With r²SCAN, we obtain for Ba4C4BrCl (space group C2) an E_f of -1.0 eV per atom.
Calculations on Ti replacing Co in Heusler GaMnCo2 (space group Fm-3m) (on 1 of 16 sublattice sites) with r²SCAN yield a lattice constant a of 5.725 Å, a mean distance between the dopant and its 8 nearest neighbours of 2.579 Å and a ΔV_atom/V_atom of 2.522 %.
With r²SCAN, we obtain for lisiguangite (BiPtCuS3) a lattice constant a of 4.954 Å, a cell parameter along the b axis of 7.752 Å and a lattice parameter c of 12.64 Å. In the lab, BiPtCuS3 (P212121) shows a = 4.925, b = 7.715, c = 12.838 Å (diffraction, on the paper's own axes).
With AK13, we obtain for BeCdMg4S3Te3 (space group Cm) a strong-absorption onset (α = 10 μm⁻¹) of 4.457 eV, a reflectivity at 589 nm of 13.45 %, a refractive index n (λ = 589 nm) of 2.158, an extinction coefficient k at 589 nm of 0.000, a refractive index n (λ = 193 nm) of 2.680 and an extinction coefficient k at 193 nm of 1.756.
Calculations on Ta replacing Pt in Al3Pt2 (space group P-3m1) (on 1 of 18 sublattice sites) with rSCAN (remark: doubtful: it includes the strain energy of another functional's geometry) yield a ΔE_sub of 5.0 eV.
With HSE06, we obtain for AuLaSTe (space group Pbcm) a theoretical largest energy gap near the Fermi level of 1.172 eV and a theoretical energy gap between occupied and unoccupied states of 1.172 eV.
With PBEsol+DMFT, we obtain for Fe4Ir4Mn4AlGa3 (space group P-43m) a largest paramagnetic-state d-shell local moment at long times of 2.835 μ_B and a largest unscreened (instantaneous) d-shell local moment of 3.196 μ_B.
With HSE06, we obtain for a Pb5S2Se3(001) slab (space group Immm) (10.6-Å-thick slab) a theoretical bandgap of 0.4 eV.